SiGe (P3m1)
functional: MACE-MPA-0 (machine-learned potential)
volume per atom: 21.9 Å^3/atom

Pt$_3$Rh (Pmmm)
functional: PBEsol
volume per atom: 14.7 Å^3/atom

Mg$_3$BeTe$_4$ (Cm)
functional: PBEsol
remark: doubtful: two programs disagree under PBEsol
volume per atom: 30.2 Å^3/atom

cubic perovskite CsHgF3 (Pm-3m)
functional: PET-OMat-S (machine-learned potential)
volume per atom: 20.4 Å^3/atom
observed: volume 19.09 Å³/atom (diffraction)

AgAl (Pmmn)
functional: r²SCAN+SOC
volume per atom: 16.3 Å^3/atom
observed: AgAl (R-3m): volume 17.18 Å³/atom (diffraction)

Ag2MgSiTe4 (I-42m), -1% isotropic strain within the (100) plane
functional: HSE06
volume per atom: 31.2 Å^3/atom

In$_4$NSbPAs (Cm), +0.75% uniaxial deformation along [010]
functional: HSE06
volume per atom: 25.3 Å^3/atom

AuTa$_8$ (I4/mmm)
functional: PBEsol
volume per atom: 17.5 Å^3/atom

Al$_2$Ga$_2$Te$_3$O$_3$ (Cm)
functional: rVV10
volume per atom: 21.3 Å^3/atom

ZnCd$_4$S$_2$Se$_3$ (Imm2)
functional: r²SCAN+SOC
volume per atom: 26.0 Å^3/atom

IrRu$_3$ (P-6m2)
functional: PBEsol
volume per atom: 13.5 Å^3/atom

Na8SeS3 (Pm-3m)
functional: PET-OMAD-S (machine-learned potential)
volume per atom: 23.7 Å^3/atom

Ag2CuSbTe4 (I-42m)
functional: r2SCAN
volume per atom: 31.3 Å^3/atom

IrSeF (R3m)
functional: vdW-DF3-opt1
volume per atom: 17.1 Å^3/atom

C$_6$N$_6$O$_3$ (P6$_3$/m), at 2 GPa
functional: HSE06+D3(BJ)
volume per atom: 11.8 Å^3/atom

Al$_2$CaO$_4$ (P2$_1$/m), (001) in-plane biaxial strain of -1.6%
functional: SevenNet-0 (machine-learned potential)
volume per atom: 10.4 Å^3/atom
observed: unstrained Al2CaO4 (P21/c): volume 12.76 Å³/atom (diffraction)

L12 Pd$_3$Pt
functional: BEEF-vdW
volume per atom: 15.7 Å^3/atom

Sr2SnF8 (C2/m)
functional: SevenNet-0 (machine-learned potential)
volume per atom: 16.5 Å^3/atom

TiLaNaO$_4$ (P4/nmm)
functional: PBEsol
volume per atom: 13.2 Å^3/atom

NaAgMgSiTe4 (I-4)
functional: r2SCAN
volume per atom: 32.9 Å^3/atom

CsGaS2-mC16 (C2/c)
functional: MACE-MPA-0 (machine-learned potential)
volume per atom: 33.1 Å^3/atom
observed: volume 30.83 Å³/atom (diffraction)

ScLa$_2$Cs$_3$S$_6$ (Cm)
functional: PBEsol
volume per atom: 29.3 Å^3/atom

Co$_2$YGe$_2$ (I4/mmm), (001) in-plane biaxial strain of +3%
functional: r2SCAN
volume per atom: 16.0 Å^3/atom

MoWTaAg (Pmmm)
functional: rSCAN
volume per atom: 16.5 Å^3/atom